First-principles data

Compound	Symmetry	Method	Remark	Volume [Å³ per atom]	experiment
dirubidium carbonate	P2₁/c	RPBE	it relaxed far from the starting structure	21.2	volume 17.97 Å³/atom (diffraction)